{"formula": "C16H8Br2N2O2", "sg": "#14", "xc": "HISS", "calculated min. direct gap [eV]": 1.891, "hole conductivity effective mass (directional harmonic mean) [m_e]": 5.420, "expt.": "C16H8Br2N2O2 (P21/c): optical gap = 1.7 eV (film, UV-vis absorption edge)"}
{"formula": "Ti4Zr3HfGe4", "sg": "#38", "case": "-2.4% biaxial strain parallel to (010)", "xc": "r²SCAN", "calculated Eg [eV]": 0.0}
{"formula": "C5H12Te4", "sg": "#82", "xc": "rVV10", "arithmetic mean of the Voigt and Reuss shear moduli [GPa]": 2.54, "Young's modulus (Voigt–Reuss–Hill average) [GPa]": 7.14, "elastic stiffness coefficient c11 [GPa]": 18.60, "elastic stiffness coefficient c12 [GPa]": 13.94, "elastic stiffness coefficient c13 [GPa]": 8.47}
{"formula": "Ba2LaBiO6", "sg": "C2/m", "xc": "r²SCAN", "calculated min. direct gap [eV]": 2.636, "expt.": "band gap = 1.6 eV (optical absorption)"}